When BaIrP [Cmce] is calculated with r2SCAN+rVV10, the E_f is -1.1 eV per atom.

We ran DFT (PBEsol) on the cesium zinc tin telluride Cs2ZnSnTe4 [I-42m] and found that its E_f is -0.6 eV per atom.

When CdHg4SeTe4 [Imm2] is calculated with r2SCAN meta-GGA, the E_f is -0.3 eV per atom.

We ran DFT (PBEsol) on the Rh-Al compound Rh2Al3 [P-3m1] and found that its E_f is -0.8 eV per atom.

When Ga2GeO5 [Pnnm] is calculated with DFT-LDA (remark: doubtful: it includes the strain energy of another functional's geometry), the E_f is -2.0 eV per atom.

When La2AuGe [Fm-3m] is calculated with optPBE-vdW (remark: doubtful: it includes the strain energy of another functional's geometry), the E_f is -0.8 eV per atom.

We ran TM on Cu4PbGeS4Se2 [Cm] (remark: doubtful: it includes the strain energy of another functional's geometry) and found that its E_f is -0.2 eV per atom.

In the lab, Cu3AsSe4 (I-42m) shows a formation enthalpy of -150 kJ/mol (at 298 K, by electromotive force measurements). We ran SevenNet-0 (machine-learned potential) on Cu3AsSe4 [Pmn21] and found that its E_f is -0.2 eV per atom.

We ran HSE06 hybrid DFT on Sc4SbAs3O12 [R3m] and found that its E_f is -2.5 eV per atom.

When the gallium niobium oxide GaNbO4 [C2/m] is calculated with AM05 (remark: doubtful: it includes the strain energy of another functional's geometry), the E_f is -2.4 eV per atom.

We ran DFT (PBEsol) on the Ti-Mn compound Ti3Mn5 [Im-3m] and found that its E_f is -0.2 eV per atom.

We ran r2SCAN+D3(BJ) on ordered GaSe0.75S0.25 [Cm] and found that its E_f is -0.7 eV per atom.

When the W-Mo-Ru compound WMo2Ru3 [P-6m2] is calculated with PET-OMat-S (machine-learned potential), the E_f is 0.1 eV per atom.

When the Li-Cu-Sn compound Li2CuSn2 [I41/amd] is calculated with HSE06 hybrid DFT (remark: doubtful: it includes the strain energy of another functional's geometry), the E_f is -0.3 eV per atom.

When the strontium platinum palladium oxide SrPtPdO6 [P312] is calculated with mBEEF (remark: doubtful: it includes the strain energy of another functional's geometry), the E_f is -1.2 eV per atom.

We ran SCAN on HgAl2Te2Se2 [P1] (remark: doubtful: it includes the strain energy of another functional's geometry) and found that its E_f is -0.6 eV per atom.